Computed values

We ran GGA-PBEsol on Pb2ScNbO6 [Amm2] (on the lattice of Pb2InNbO6) and found that its calculated band gap is 2.80 eV. Measurements on unstrained Pb2ScNbO6 (alloy, Pm-3m) find a band gap of 3.2 eV (optical absorption edge).

When MgScS2I [I-4m2] (on the lattice of MgScSe2I) is calculated with DFT-LDA, the calculated band gap is 1.74 eV.

We ran PBE0@PBE on chalcopyrite AgAlSe2 and found that its calculated band gap is 2.79 eV. In experiments on AgAlSe2 (I-42d), the band gap is 2.55 eV.

When AuInSe2 [No. 140] is calculated with GGA-PBE, the calculated band gap is 0.00 eV.

When Mg3CdS4 [Pm-3m] is calculated with GGA-PBE, the calculated band gap is 0.51 eV.

When ordered Ge0.25Si0.75O2 [No. 12] (+1% biaxial strain in the (100) plane) is calculated with HSE06@PBE, the calculated band gap is 5.33 eV.

When Ga6Se7 [No. 11] (+1% biaxial strain in the (001) plane) is calculated with GGA-PBEsol, the calculated band gap is 0.00 eV.

We ran DFT-LDA on Sn2OF2 [No. 12] (remark: doubtful: the k-points may have missed a band edge, or a crossing of bands) and found that its calculated band gap is 2.36 eV.

We ran HSEsol on SrAgAs [P63/mmc] and found that its calculated band gap is 0.28 eV.

When ordered CuAl0.5Ga0.5O2 [No. 164] is calculated with mBJ, the calculated band gap is 1.54 eV. Experiment gives CuAl0.5Ga0.5O2 (alloy, R-3m) a band gap of 2.84 eV (optical absorption).

When hexagonal CdS is calculated with HSE, the calculated band gap is 2.30 eV. In the lab, it shows a band gap of 2.4 eV (greenockite).

When MnFeNi2 [No. 47] is calculated with PW91, the calculated band gap is 0.00 eV.

We ran GGA-PBE on a sheet of TiSeTe and found that its calculated band gap is 0.16 eV.

We ran r2SCAN+D3(BJ) on InAl3N3As [No. 156] (on the lattice of InGa3N3As) and found that its calculated band gap is 0.00 eV.

When Fe2PCl [No. 99] (on the lattice of Mn2PCl) is calculated with rev-vdW-DF2, the calculated band gap is 0.00 eV.

We ran GGA-PBEsol on ordered BeZn0.5Cd0.5O2 [No. 6] and found that its calculated band gap is 1.44 eV.